* Mg₃Sn₂ZnO₆ (Pm, monoclinic), V_O⁰ defect (next to 4 Mg), 24 atoms/cell: PBE0-1/3 theoretical widest gap in the density of states around E_F 2.574 eV, theoretical electronic gap between occupied and empty levels 2.574 eV
* Y₅TeSe₅(010) (C2/m, monoclinic), 8.6 Å thick film: r2SCAN average nearest-neighbor distance ⟨d_NN⟩ 2.811 angstrom, vertical distance between the film's topmost and bottommost nuclei 6.671 angstrom, shortest nearest-neighbor distance 2.711 angstrom
* In₃Ga₃As₄Sb₂ (Pmm2, orthorhombic), Si_Sb defect (next to 4 In), sublattice concentration 1/4: r²SCAN+D3(BJ) substitution energy 0.91 eV
* TlO3Cl (R3m): PBEsol cell volume per atom 17.1 Å³/atom
* D019 Fe₃Ge(10-11) (P6₃/mmc, hexagonal), 15.1 Å thick film: WC (remark: doubtful: it includes the strain energy of another functional's geometry) surface formation energy 2.71 J m⁻²
* Sr₃Cu₄Al₂ (C2/m, monoclinic): PET-OMat-S (machine-learned potential) polycrystalline shear modulus in the Voigt-Reuss-Hill approximation 19.91 GPa, Hill-averaged Young's modulus 51.39 GPa, ν_VRH 0.291, longitudinal wave speed c_L in a polycrystal 3.844 km/s, polycrystalline transverse sound velocity 2.088 km/s, Debye temperature (elastic) 243.6 K
* Y₃RhPd₂Ga₃ (P-62m, hexagonal): PBEsol cell volume per atom 18.9 Å³/atom
* CaRh₂Ge₂ (P4/nmm, tetragonal), V_Ca⁰ defect, vs. pure elements, 30 atoms/cell: PET-OMat-S (machine-learned potential) formation energy 3.10 eV
* La₂Cu₅PdNi₄ (Cmmm, orthorhombic): MACE-MPA-0 (machine-learned potential) incompressibility 109 GPa
* Y₂Ni₂Te(11-20) (P-6m2, hexagonal), 6.0 Å thick film: HSE06 work function Φ 3.50 eV
* rock-salt TaC (Fm-3m): PBEsol DOS within ~0.4 eV of E_F 0.313 states/eV per atom
* RhCuAl₂ (Fm-3m, cubic), Si_Al defect, sublattice concentration 1/16: HSE06 DOS within ~0.4 eV of E_F 0.298 states/eV per atom
* KMnF4 (P21/c): PBEsol cell volume per atom 14.3 Å³/atom [experiment: volume = 14.15 Å³/atom (293 K, diffraction)]
* La₃Ag₃In (P-1, triclinic), Laᵢ⁰ defect, 28 atoms/cell: r2SCAN largest displacement magnitude among host-lattice atoms 0.409 angstrom
* EuRu₂As₂ (I4/mmm, tetragonal): r2SCAN DOS within ~0.2 eV of E_F 0.594 states/eV per atom, spin polarization near the Fermi level 50.92 %, maximum site-projected spin moment 6.463 μ_B
* Ru₂CoCuAl₄ (P4mm, tetragonal): PET-OMat-S (machine-learned potential) elastic modulus C44 102.8 GPa, ν_VRH 0.269, longitudinal wave speed c_L in a polycrystal 6.363 km/s, polycrystalline transverse sound velocity 3.578 km/s, Debye temperature (elastic) 503.1 K